Computed values

Compound; Symmetry; System; Method; Remark; CBM effective mass [mₑ]; lab value
hexagonal gallium(III) nitride; -; -; LDA; -; 0.16; electron mass = 0.2 m_e (wurtzite)
cubic ordered Al0.25Ga0.75P; P-43m; (001)-plane biaxial strain: +2.4%, cell clamped out of plane; WC; doubtful; 0.31; -
Al6P3As2Sb; C2; -; PBEsol; -; 0.27; -
InSc2BN4; Cm; +1.5% biaxial strain in the (010) plane; PBEsol; -; 0.18; -
rhombohedral ordered Sc0.5Al0.5N; R-3m; -; PBE; -; 0.36; -
rhombohedral ordered SnS1.75Se0.25; R3m; +2% axial strain along [0001] at fixed cross-section; PBE; -; 0.45; -
GeSiO4; C2; -1% uniaxial strain along [001]; PBEsol; -; 0.63; -
monoclinic ordered Cs0.5Rb0.5GeCl3; Pm; -; revPBE+D3(BJ); -; 1.33; -
tetragonal KLaZr2O6; P4/mmm; -; r²SCAN; -; 0.60; -
PbSrHf2O6; Pmm2; -; r²SCAN; doubtful; 1.01; -
trigonal ordered Sn0.25Ge0.5Si0.25O2; P3; -; PBEsol; -; 0.52; -
hexagonal ordered ScGa0.5Al0.5O3; P-6m2; -; mBJ; -; 0.69; -
orthorhombic HfGeO4 (hafnium germanate); Pmmn; -; PBE; -; 0.36; -
monoclinic Ge6SeTe5; Cm; under biaxial strain of -1% in the (001) plane; r²SCAN; -; 0.22; -
CuSbOS; R3m; -; PBE+U+D3; -; 0.58; -
tetragonal Na3AsS4 (sodium thioarsenate); P-421c; -; PBE; -; 0.64; -